DFT results

K2ReI6 [P21/c]; PBE; theoretical min. direct gap: 1.05 eV
Sr₂CaMoO₆ [R3]; HSE06; theoretical min. direct gap: 4.25 eV [experiment: Sr2CaMoO6 (P21/c): optical gap = 2.7 eV (at room temperature, from the onset of optical absorption)]